compound; space group; method; remark; ΔHf [eV atom⁻¹]; experiment
SrMg2Au2Pb2; R-3m, no. 166; r2SCAN; -; -0.47; -
IrCuC4; Cmmm; PBEsol; -; 2.12; -
CeMnNiGe2; I-4m2, no. 119; MS-PBEl; doubtful; -0.61; -
Rh5Mn; P-3m1, no. 164; SevenNet-l3i5 (machine-learned potential); -; -0.04; -
AsSeBr; P3m1, no. 156; r2SCAN+D3(BJ); -; -0.38; -
Sn3TaTeSe7; Pm, no. 6; rVV10; -; -0.35; -
CoPtAgCu; Pmm2, no. 25; LDA; doubtful: it includes the strain energy of another functional's geometry; 0.20; -
NaPrRuH6; P4_2/mmc, no. 131; PBEsol; -; -0.48; -
NiAs-type PtBi; P63/mmc; r2SCAN; -; -0.28; -
V4Mn5; I4/mmm, no. 139; PET-OMat-S (machine-learned potential); -; -0.18; -
Ta4CrC4; I4/m, no. 87; r2SCAN; doubtful: a missing or small moment may come from starting with too little spin, or none; -0.56; -
Rb2K2HgP2; R-3m, no. 166; PBEsol+D3; -; -0.41; -
KNbO3; Amm2, no. 38; LDA; -; -2.94; formation enthalpy -1336 kJ/mol, or -2.769 eV/atom (orthorhombic perovskite, powder, 298 K, oxide melt solution calorimetry with thermochemical cycle)
IrGe; C2/m, no. 12; PBEsol; -; -0.23; IrGe (Pnma): formation enthalpy -66.21 kJ/mol (direct synthesis calorimetry)
ZnAl2SnO6; R3; LDA; doubtful: it includes the strain energy of another functional's geometry; -2.60; -
PbBi2S4; R-3m; r2SCAN; doubtful: it includes the strain energy of another functional's geometry; -0.49; -
LiLuCl4; I41/a; r2SCAN; -; -2.35; -
Na2H4AlO4Cl; P4/nmm; AM05; doubtful: it includes the strain energy of another functional's geometry; -1.73; -
Mn3Ni; I4/mmm; PET-OMat-S (machine-learned potential); -; -0.05; -
Pb3Cd2S5; I4/mmm, no. 139; optB88-vdW; doubtful: it includes the strain energy of another functional's geometry; -0.68; -
Sr2SiS4; Ama2, no. 40; PBEsol; -; -1.60; -
Mg5Pd4Co; P4/mmm, no. 123; MACE-MPA-0 (machine-learned potential); -; -0.55; -
Fe2ZrSn2; I4/mmm, no. 139; LDA; doubtful: it includes the strain energy of another functional's geometry; 0.08; -
MnFePtPd; Imm2; MS-PBEl; doubtful: it includes the strain energy of another functional's geometry; -0.29; -